Calculated properties

At the DFT (PBEsol) level, ordered Ga₀.₂Al₀.₈As (Cm) shows a volume per atom of 22.8 Å3/atom. According to Tersoff (force field), carborundum (SiC) (Cm) has a volume per atom of 11.1 Å3/atom. When SiC (R3m) is measured, the volume is 10.33 Å³/atom (diffraction). According to DFT-LDA, CdZnSb3I (Cc) has a volume per atom of 29.5 Å3/atom. At the DFT (PBEsol) level, HgTe (F-43m) shows a volume per atom of 34.6 Å3/atom. In the lab, it shows a volume of 33.85 Å³/atom (diffraction). At the DFT (PBE) level, Al₂InN₃ (Cm) shows a volume per atom of 12.3 Å3/atom. At the r²SCAN+D3(BJ) level, ordered NbAs₁.₅P₀.₅ (Cm) shows a volume per atom of 17.4 Å3/atom. According to PET-OMat-S (machine-learned potential), Ga₄In₂La (Cmm2) has a volume per atom of 23.3 Å3/atom. According to PET-OMat-S+D3(BJ) (machine-learned potential), ordered GaSe₀.₅S₀.₅ (P6̄m2) has a volume per atom of 22.9 Å3/atom. According to DFT (PBE), cubic NbBaO₃ has a volume per atom of 14.0 Å3/atom. Measurements on it find a volume of 13.18 Å³/atom (diffraction). At the GFN1-xTB (tight binding) level, rock salt titanium monocarbide shows a volume per atom of 9.8 Å3/atom. Experiment gives it a volume of 10.13 Å³/atom (diffraction). According to PET-OMAD-S (machine-learned potential), Sc2InAlN4 (C2/m) has a volume per atom of 10.8 Å3/atom. According to DFT-LDA, monoclinic HfO2 (P21/c) has a volume per atom of 11.1 Å3/atom. As measured, it has a volume of 11.53 Å³/atom (diffraction). At the DFT-LDA level, Zn₂HgCdSe₄ (Pm) shows a volume per atom of 24.3 Å3/atom. According to PET-MAD-S 1.6 (machine-learned potential), ordered KIn₀.₅Al₀.₅ (I4̄m2) has a volume per atom of 29.8 Å3/atom. According to DFT (PBEsol), Zn₅S₂Se₂Te (Imm2) has a volume per atom of 22.1 Å3/atom. According to r²SCAN+D3(BJ), Y5In3O12 (P1) has a volume per atom of 13.2 Å3/atom. At the CHGNet 0.3.0+D3(BJ) (machine-learned potential) level, TiAg₂BaSe₄ (I222) (remark: doubtful: it relaxed to a cell whose proportions differ from the given one's by over 8%) shows a volume per atom of 25.6 Å3/atom. At the DFT (PBEsol) level, Sc4AlInN6 (C2/m) shows a volume per atom of 11.0 Å3/atom. According to DFT (PBE), In₂SiGeO₇ (Cm) has a volume per atom of 12.9 Å3/atom. At the PET-OMat-S (machine-learned potential) level, Nb6AlSn (Pm-3) shows a volume per atom of 18.3 Å3/atom. At the MACE-MPA-0 (machine-learned potential) level, Cu₂MoTi (Pmn2₁) shows a volume per atom of 14.1 Å3/atom. According to rigid-ion Morse (force field), TiZrBa₂O₆ (Amm2) (remark: doubtful) has a volume per atom of 13.8 Å3/atom. At the DFT-LDA level, Ge4STe2Se (Pm) shows a volume per atom of 23.5 Å3/atom. At the PBE+D3(BJ) level, Ga₅InTe₆ (Cm) shows a volume per atom of 30.5 Å3/atom. According to r2SCAN meta-GGA, NbTiZr₂HfN₅ (Imm2) has a volume per atom of 11.2 Å3/atom. At the PET-OMat-S (machine-learned potential) level, AlGaIn₂N₄ (P3m1) shows a volume per atom of 13.6 Å3/atom. According to DFT (PBE), Hf2SiGeO8 (C222) has a volume per atom of 12.0 Å3/atom. At the PET-OMat-S (machine-learned potential) level, Al₂In₂AuCo (R3̄m) shows a volume per atom of 20.0 Å3/atom. According to PET-MAD-S 1.6 (machine-learned potential), TaSbNbVO10 (Pm) has a volume per atom of 15.3 Å3/atom. At the SevenNet-l3i5+D3(BJ) (machine-learned potential) level, Na2HF (P4/mmm) shows a volume per atom of 12.6 Å3/atom. At the DFT (PBEsol) level, Mn₃Mg₂O₈ (C2/m) shows a volume per atom of 10.0 Å3/atom. At the PBE+D3(BJ) level, AlTi₅I₂ (I4/mmm) shows a volume per atom of 21.1 Å3/atom.